First-principles data

According to LDA, ordered CdS₀.₅Te₀.₅ [Pmn2₁] (at 1.5 GPa) has a lowest optical phonon at the zone centre (negative if imaginary) of 28.07 cm⁻¹.
At the GGA-PBEsol level, Zn2SiO4 [I-42m] shows a lowest optical phonon at the zone centre (negative if imaginary) of 138.2 cm⁻¹, a mean electronic relative permittivity of 3.258, a long-wavelength refractive index (mean over directions) of 1.805 and a birefringence (extraordinary less ordinary index) of -0.007. As measured, Zn2SiO4 (rhombohedral, R-3) has a size of the birefringence of 0.02. As measured, Zn2SiO4 (willemite) has a refractive index of 1.691 (natural mineral).
At the GGA-PBEsol level, wurtzite SiC (uniaxial [0001] strain of -4.5%, laterally clamped) shows a lowest optical phonon at the zone centre (negative if imaginary) of 250.1 cm⁻¹, a mean electronic relative permittivity of 7.012, a long-wavelength refractive index (mean over directions) of 2.648 and a birefringence (extraordinary less ordinary index) of 0.035. As measured, unstrained SiC (2H, P63mc) has a refractive index of 2.6686 (at 500 nm). As measured, unstrained SiC (P63mc) has an electronic permittivity of 6.84 (along c, long-wavelength limit of Cauchy fit to measured indices). As measured, unstrained SiC (α (4H or 6H)) has a size of the birefringence of 0.043 (single crystal, at 589 nm).
According to PET-MAD-S 1.6 (machine-learned potential), Cs₂CaMgF₆ [Fm-3m] has a lowest optical phonon at the zone centre (negative if imaginary) of 94.66 cm⁻¹.
According to PET-MAD-S 1.6+D3(BJ) (machine-learned potential), ordered In₀.₅Ga₀.₅I₃ [C2] (in the InGaAt₆ lattice) has a lowest optical phonon at the zone centre (negative if imaginary) of 43.31 cm⁻¹.
According to HSE12s, Hf₂PdAu [Fm-3m] has a lowest optical phonon at the zone centre (negative if imaginary) of -34.97 cm⁻¹.
At the GGA-PBEsol level, SrFe₂C₂ [I4/mmm] shows a lowest optical phonon at the zone centre (negative if imaginary) of 110.7 cm⁻¹.
According to r²SCAN, Rb2V2Br5Cl [Amm2] (remark: not the ground state) has a lowest optical phonon at the zone centre (negative if imaginary) of 16.86 cm⁻¹.
According to r²SCAN, LiInSSe [I2₁2₁2₁] (-3% uniaxial deformation along [100]) has a lowest optical phonon at the zone centre (negative if imaginary) of 75.26 cm⁻¹, a mean electronic relative permittivity of 5.055 and a long-wavelength refractive index (mean over directions) of 2.248.
At the PET-OMat-S+D3(BJ) (machine-learned potential) level, ordered In₀.₇₅Al₀.₂₅P₀.₅Sb₀.₅ [Pmm2] (in the In₃AlAs₂Sb₂ lattice) shows a lowest optical phonon at the zone centre (negative if imaginary) of 38.84 cm⁻¹.
According to SevenNet-0 (machine-learned potential), Fe7Pd [Im-3m] has a lowest optical phonon at the zone centre (negative if imaginary) of -55.89 cm⁻¹.
According to r²SCAN, YInO₃ [Pnma] ((010) in-plane biaxial strain of +0.8%) has a lowest optical phonon at the zone centre (negative if imaginary) of 16.29 cm⁻¹, a mean electronic relative permittivity of 4.240 and a long-wavelength refractive index (mean over directions) of 2.059.
At the GGA-PBEsol level, ordered Hg₀.₅Zn₀.₅Se₀.₇₅Te₀.₂₅ [Cm] ((001) in-plane biaxial strain of -1.2%) shows a lowest optical phonon at the zone centre (negative if imaginary) of 20.62 cm⁻¹.
At the r²SCAN level, AgZn₃InS₅ [P1] (at 4 GPa) shows a lowest optical phonon at the zone centre (negative if imaginary) of 40.63 cm⁻¹, a mean electronic relative permittivity of 5.809 and a long-wavelength refractive index (mean over directions) of 2.410. Experimentally, AgZn3InS5 (hexagonal) at ambient pressure has a refractive index of 2.5 (at 532 nm, along c).
At the r²SCAN level, Hf₃TiCN₃ [Pm-3m] shows a lowest optical phonon at the zone centre (negative if imaginary) of 150.0 cm⁻¹.
According to GGA-PBEsol, ordered PbSnSe₀.₅Te₁.₅ [R3m] ((0001) in-plane biaxial strain of +1%) has a lowest optical phonon at the zone centre (negative if imaginary) of 23.26 cm⁻¹.
According to r²SCAN+D3(BJ), HfTa₂Pt₂S₁₀ [C2/m] ((100) in-plane biaxial strain of +1.5%) has a lowest optical phonon at the zone centre (negative if imaginary) of 42.69 cm⁻¹.
At the PET-OMat-S+D3(BJ) (machine-learned potential) level, MoSiGe [P3₂12] (at 3 GPa) shows a lowest optical phonon at the zone centre (negative if imaginary) of 149.4 cm⁻¹.
According to HSE06, HfCdGa2 [P4/mmm] has a lowest optical phonon at the zone centre (negative if imaginary) of 102.4 cm⁻¹.
According to r²SCAN+D3(BJ), ordered BiSeI₀.₅Br₀.₅ [Pm] (uniaxial [001] strain of +2.4%, laterally clamped) has a lowest optical phonon at the zone centre (negative if imaginary) of 37.20 cm⁻¹.
At the HSE12s level, VNi [P2₁/m] (+0.8% uniaxial deformation along [010]) shows a lowest optical phonon at the zone centre (negative if imaginary) of 79.71 cm⁻¹.
According to LDA, BiRhBr6 [C2] has a lowest optical phonon at the zone centre (negative if imaginary) of -25.88 cm⁻¹.
At the GGA-PBEsol level, Rb₂ZnCl₄ [I4/mmm] shows a lowest optical phonon at the zone centre (negative if imaginary) of 54.50 cm⁻¹, a mean electronic relative permittivity of 2.999, a long-wavelength refractive index (mean over directions) of 1.732 and a birefringence (extraordinary less ordinary index) of -0.052.
According to vdW-DF3-opt2, InSiS₃ [P-31m] (+1% (0001) biaxial strain, out-of-plane dimension fixed) has a lowest optical phonon at the zone centre (negative if imaginary) of 45.61 cm⁻¹.
According to r²SCAN, Pt₂SiGe₂ [Cm] has a lowest optical phonon at the zone centre (negative if imaginary) of 47.02 cm⁻¹.
At the r²SCAN level, Ruddlesden-Popper Sr2TiO4 [I4/mmm] (+3% shear strain between [100] and [001]) shows a lowest optical phonon at the zone centre (negative if imaginary) of 117.0 cm⁻¹, a mean electronic relative permittivity of 4.555 and a long-wavelength refractive index (mean over directions) of 2.134. Measurements on unstrained Sr2TiO4 (I4/mmm) find an electronic permittivity of 4.5 (powder, infrared reflectivity fit).
According to HSE06, FeAlGe [P4/nmm] (under +4.5% shear between [110] and [001]) has a lowest optical phonon at the zone centre (negative if imaginary) of 153.6 cm⁻¹.
At the SevenNet-l3i5 (machine-learned potential) level, Ca₃SeC₃ [P-6m2] (-2.25% uniaxial deformation along [0001]) shows a lowest optical phonon at the zone centre (negative if imaginary) of 80.96 cm⁻¹.
According to GGA-PBEsol, Mg5ZnO6 [P4/mmm] (at 6 GPa) has a lowest optical phonon at the zone centre (negative if imaginary) of 124.1 cm⁻¹, a mean lattice thermal conductivity at 300 K of 27.89 W/(m K), a lattice thermal conductivity across the c axis at 300 K of 32.72 W/(m K), a lattice thermal conductivity along the c axis at 300 K of 18.22 W/(m K) and a mean lattice thermal conductivity at 300 K with a single isotope of each element of 29.81 W/(m K).
At the PET-MAD-S 1.6 (machine-learned potential) level, ordered Ga₀.₂Al₀.₈As₀.₂Sb₀.₈ [R3m] (+3% (0001) biaxial strain, out-of-plane dimension fixed) shows a lowest optical phonon at the zone centre (negative if imaginary) of 37.50 cm⁻¹.
At the GGA-PBEsol level, HfSnO₄ [Cmmm] (at 5 GPa) shows a lowest optical phonon at the zone centre (negative if imaginary) of 91.74 cm⁻¹, a mean lattice thermal conductivity at 300 K of 30.33 W/(m K) and a mean lattice thermal conductivity at 300 K with a single isotope of each element of 30.87 W/(m K).
At the GGA-PBEsol level, cubic InP [F-43m] (+2.4% uniaxial deformation along [110]) shows a lowest optical phonon at the zone centre (negative if imaginary) of 289.9 cm⁻¹, a mean lattice thermal conductivity at 300 K of 62.09 W/(m K) and a mean lattice thermal conductivity at 300 K with a single isotope of each element of 62.66 W/(m K). Experimentally, unstrained InP (F-43m) has a thermal conductivity of 68 W/(m K) (300 K, handbook value).